Calculated properties

Formula, Symmetry, Method, Modulus of rigidity [GPa], Young's modulus [GPa], Poisson's ratio (μ), ρ [g cm⁻³], Bulk modulus (K) [GPa], Universal anisotropy index (5G_V/G_R + K_V/K_R − 6), measured
LaScGe2O7, No. 5, DFT-r2SCAN, 49.5, 131, 0.32, 4.85, 115, 1.4, -
ZrCoRu2B, P4/mmm, DFT-r2SCAN, 126, 318, 0.26, 9.16, 223, 0.38, -
LaRh2Si2, No. 139, DFT-r2SCAN, 82.8, 205, 0.24, 7.55, 125, 0.76, -
ErReB4, No. 55, DFT-r2SCAN, 206, 483, 0.17, 10.8, 245, 0.02, -
DyFe2Ge2, No. 139, DFT-r2SCAN, 57.9, 149, 0.28, 8.39, 115, 0.34, -
GaAlO2, R-3m, DFT-r2SCAN, 133, 320, 0.20, 5.19, 176, 0.39, -
Nb5S4, I4/m, DFT-r2SCAN, 65.6, 171, 0.30, 6.33, 143, 1.7, -
K3AgS2, R-3c, r²SCAN+rVV10, 9.3, 24.6, 0.32, 2.58, 22.4, 0.49, -
BaAg2MnV2O8, P-3, r²SCAN+U, 30.1, 81.2, 0.35, 5.43, 86.0, 0.32, -
PbCrO4, P21/c, DFT-r2SCAN, 21.6, 56.4, 0.30, 6.09, 47.4, 1.1, "density 6.12 g/cm³ (monoclinic, 288 K), bulk modulus 57 GPa (powder, 295 K, X-ray diffraction in a diamond cell)"
GaSn2Ge, No. 122, DFT-r2SCAN, 12.0, 33.2, 0.39, 5.44, 48.4, 1.1, -
TiNi2Al5, No. 139, DFT-r2SCAN, 94.7, 231, 0.22, 4.56, 136, 0.15, -
Ta2Mn3Co, No. 166, DFT-r2SCAN, 128, 313, 0.22, 11.8, 185, 0.11, -
Ca3Ga2Sn4, No. 12, DFT-r2SCAN, 18.1, 47.8, 0.32, 5.02, 42.4, 1.2, -
LaPtAl6, P4/mmm, DFT-r2SCAN, 57.1, 143, 0.25, 5.27, 96.0, 0.16, -
Sr2Mg5As3N2, No. 139, DFT-r2SCAN, 47.1, 115, 0.22, 4.06, 67.4, 0.28, -
YMnO3, No. 11, r²SCAN+U, 71.7, 181, 0.26, 5.02, 110, 1.4, "YMnO3 (hexagonal, P63cm): density 5.14 g/cm³ (single crystal)"
PdPtAu6, No. 123, DFT-r2SCAN, 22.3, 64.0, 0.44, 18.3, 169, 0.87, -
BaCrF4, No. 12, r²SCAN+U, 18.3, 47.5, 0.30, 4.18, 36.3, 1.7, -
Mg8Ir2Pd, No. 71, DFT-r2SCAN, 25.4, 68.8, 0.35, 5.81, 78.0, 6.4, -
MgS, No. 186, DFT-r2SCAN, 21.2, 56.8, 0.34, 2.06, 59.8, 0.12, "MgS (Fm-3m): density 2.68 g/cm³ (pycnometry), bulk modulus 78.9 GPa (powder, high-pressure equation of state)"
Mg2B, No. 166, DFT-r2SCAN, 46.5, 114, 0.22, 2.08, 66.5, 1.9, -
Ba3Sc2O6, No. 139, DFT-r2SCAN, 48.5, 126, 0.29, 5.39, 102, 0.58, -
Ba2AgSn2, C2/m, DFT-r2SCAN, 16.8, 42.6, 0.27, 5.84, 28.5, 0.93, -
Au4In2SnSb, No. 69, DFT-r2SCAN, 14.1, 40.0, 0.42, 11.4, 78.0, 13, -
Ti2MnNiPt2Al2, No. 115, DFT-r2SCAN, 82.4, 218, 0.32, 9.87, 201, 0.55, -
CuIrF6, C2/c, DFT-r2SCAN, 21.2, 55.3, 0.31, 6.36, 46.0, 1.5, -
CaSnTe2, No. 123, r²SCAN+rVV10, 26.2, 65.8, 0.25, 5.36, 44.3, 2.0, -
ScRh4Si2, No. 62, DFT-r2SCAN, 79.4, 212, 0.34, 8.66, 217, 0.53, -
Ta3GeC2, No. 194, DFT-r2SCAN, 114, 297, 0.30, 13.5, 251, 0.40, -
NdBi2O4Br, No. 123, DFT-r2SCAN, 37.3, 95.0, 0.27, 8.06, 63.0, 1.7, -
Cr4N, No. 109, DFT-r2SCAN, 90.8, 216, 0.19, 6.09, 114, 0.22, -